Simulation summary

When GeHfO8SiZr [Imm2] is calculated with PBEsol, the volume is 10.6 Å³ per atom.

We ran r2SCAN on the barium oxide Ba2O3 [I41md] and found that its volume is 19.2 Å³ per atom.

Measurements on K (Im-3m) find a volume of 72.23 Å³/atom (78 K, diffraction). We ran PBEsol on K [Im-3m] and found that its volume is 70.8 Å³ per atom.

In experiments on MnNi2Sn (Fm-3m), the volume is 13.85 Å³/atom (diffraction). We ran MACE-MPA-0 (machine-learned potential) on Heusler MnNi2Sn and found that its volume is 14.0 Å³ per atom.

When the iron cobalt nickel boride FeCoNi2B4 [Pm] is calculated with SevenNet-l3i5 (machine-learned potential), the volume is 8.0 Å³ per atom.

When PdFe2 intermetallic [P-3m1] is calculated with PBEsol, the volume is 12.7 Å³ per atom.

We ran PBEsol on the magnesium zinc oxide Mg5Zn2O7 [R-3m] (+1.5% uniaxial strain along [11-20]) and found that its volume is 9.5 Å³ per atom.

We ran PET-OMat-S (machine-learned potential) on AgAu2Sn intermetallic [Pmm2] (+3.6% uniaxial strain along [010]) and found that its volume is 19.7 Å³ per atom.